Benchmark for CeTe2O6 (P21/c)

Volume: calculated: DFT-r2SCAN 15.47 Å³/atom | experiment: 15.12 Å³/atom (diffraction)